Computed values

According to PBEsol, KZrSbO5 [C2/c] has an elastic Debye temperature of 350.9 K.
According to HSE06+BSE, Ra2YBiO6 [C2/m] has a binding energy of the lowest direct exciton of 0.712 eV and a refractive index at 589 nm with excitons of 2.213.
According to PET-OMAD-S (machine-learned potential), Sc5SbBi4 [Immm] has a bulk modulus of 62 GPa.
According to PBEsol, Ti3MoGa2 [P4/mmm] has a calculated band gap of 0.00 eV.
At the optB88-vdW level, Y2ZnAl3 [P3m1] (same cell size and shape as Y2ZnGa3) shows a density of states within about 0.2 eV of the Fermi level of 0.513 states/eV per atom.
According to mTASK, CoGe2 [P-62m] (remark: doubtful) has a spin polarisation near the Fermi level of -42.19 %.
At the r2SCAN level, ordered Sn0.25Si0.25Ge0.5 [Fmm2] ((010) in-plane biaxial strain of +4.5%) shows a longest distance from Si to its first shell of neighbours of 2.642 Å and a strain normal to the (010) plane of -3.900 %.
At the r2SCAN level, ordered Sr0.5Ca1.5Zn [P4mm] shows a resistivity from phonons at 300 K (in the basal plane) of 22.71 μΩ cm, a resistivity from phonons at 300 K (along c) of 21.18 μΩ cm, an electron-phonon coupling constant λ of 0.279 and an electrons' mean free path at 300 K of 8.928 nm.
Experiment gives unstrained CuInS2 (I-42d) a volume of 21.20 Å³/atom (diffraction). According to PBEsol, chalcopyrite CuInS2 [I-42d] ((001) in-plane biaxial strain of +1.5%) has a volume of 20.9 Å³ per atom.
At the r2SCAN level, Re2S2TeSe [Imm2] shows a density of states within about 0.4 eV of the Fermi level of 0.147 states/eV per atom, a highest zone-centre vibration of the computed cell of 462.1 cm⁻¹ and an energy of mixing from ReSTe and ReSSe in the F-43m structure of 12.88 meV/atom.
According to PBEsol+DMFT, ordered YPd2Al0.5Ga1.5 [Amm2] has a calculated band gap of 0.00 eV.
At the r2SCAN level, RaAlInTe4 [I222] (+2.4% uniaxial deformation along [100]) shows a volume of 39.4 Å³ per atom.
According to BLYP, KAgZrF6 [P312] has a formation energy of -3.22 eV per atom.
In the lab, H2 (solid, P63/mmc) shows an optical gap of 10.9 eV (electronic excitation threshold at zero pressure). According to rVV10, H [P63/mmc] (2 GPa) (remark: doubtful: two programs disagree under rVV10) has a calculated smallest direct gap of 7.414 eV.
At the HSE06 level, Ca2Pd3Al [R-3m] shows a calculated band gap of 0.00 eV.
At the vdW-DF-cx level, Zr2WRh [P4/mmm] (remark: without LO-TO splitting) shows a highest zone-center phonon of 242 cm⁻¹.